* TlGaSSe, 2D slab: PBEsol (remark: doubtful) ionization potential (IP) 5.6 eV
* Ti2N2O (Cmc2_1, No. 36), +0.5% uniaxial strain parallel to [100]: PBE (remark: doubtful) reciprocal of the direction-averaged inverse hole effective mass 2.021 m0
* Co3Cu (P-3m1, No. 164), (11-20)-plane biaxial strain: -1.5%: PBEsol V/N 10 A^3/atom
* WGeSi (Cm), -1.6% uniaxial strain along [001]: PBE calculated band gap E_g 0.0 eV
* TcO2 (Fm-3m, No. 225): MACE-MPA-0 (machine-learned potential) V/N 10 A^3/atom
* Ag2AuSn (P3m1, No. 156), (0001)-plane biaxial strain: +0.5%: RPBE avg. Fermi velocity v_F 10.34 10⁵ m/s
* rock-salt TiC (Fm-3m): AM05 (remark: without LO-TO splitting) ω_max(Γ) 545 cm^-1
* In7AlP3Sb5 (P3m1, No. 156): PET-OMAD-S (machine-learned potential) V/N 30 A^3/atom
* InTaCl8 (P2, No. 3): PBE+D3(BJ) (remark: doubtful) m_e* 2.19 m0
* TiRh (P4/mmm), +3.6% biaxial strain in the (001) plane: PBE DOS within ~0.2 eV of E_F 1.365 states/eV per atom, avg. Fermi velocity v_F 3.379 10⁵ m/s, ΔE vs. the undeformed cell 11.28 meV atom⁻¹, mean in-plane normal stress in the tension-positive convention 2.280 GPa
* h-ScN (P6_3/mmc, No. 194), -2% uniaxial strain parallel to [0001]: PBEsol (remark: doubtful) mean high-frequency relative permittivity 8.339, isotropically averaged refractive index n(λ → ∞) 2.888; vs expt.: ScN (Fm-3m): electronic permittivity 8.3 (film, spectroscopic ellipsometry); unstrained ScN (Fm-3m): refractive index 2.46
* BeCl2 (P3_121, No. 152): PBE lowest Γ-point phonon frequency excluding acoustic modes (imaginary reported as negative) 50.41 cm^-1
* VSn2S3Se3 (P3m1): PBE+D3(BJ) DOS within ~0.2 eV of E_F 0.247 states/eV per atom, spin polarization near the Fermi level 74.22 %, maximum site-projected spin moment 1.236 μB
* alpha-cristobalite SiO2 (P4_12_12, No. 92): rigid-ion Morse (force field) bulk modulus B 17 GPa; vs expt.: bulk modulus 11.5 GPa (α-cristobalite (cristobalite I))
* CsO (Immm, No. 71), under 4 GPa pressure: HSE06@PBE calculated band gap E_g 3.5 eV
* bcc Fe (Im-3m, No. 229): LDA Debye temperature Θ_D from the average sound velocity 551.5 K; vs expt.: Debye temperature 477 K (from elastic constants, low-temperature limit)